Calculated properties

| compound | symmetry | case | theory | remark | volume [A^3/atom] | experiment |
|---|---|---|---|---|---|---|
| CdHgO2 | P4/mmm | 1 + 1 superlattice | DFT (PBEsol) | - | 13.5 | CdHgO2 (C2/m): volume 15.04 Å³/atom (diffraction) |
| N2WZr | P-6m2 | 2 + 2 superlattice | SevenNet-l3i5 (machine-learned potential) | - | 11.4 | - |
| LaScAg2O4 | P2/m | 1 + 1 superlattice | DFT (PBEsol) | - | 16.1 | - |
| SSeSr | Cmme | 2 + 2 superlattice | MACE-MPA-0 (machine-learned potential) | - | 29.1 | - |
| ordered CuIn0.5Ga0.5O2 | P-3m1 | 1 + 1 superlattice | DFT (PBE) | - | 12.9 | - |
| S4TaW | P-6m2 | - | r2SCAN+rVV10 | - | 18.8 | - |
| BrCsI2Sn perovskite | P4/mmm | - | PET-OMAD-S (machine-learned potential) | - | 43.2 | - |
| ErSc | P-6m2 | - | r2SCAN+D3(BJ)-ATM | doubtful | 28.4 | - |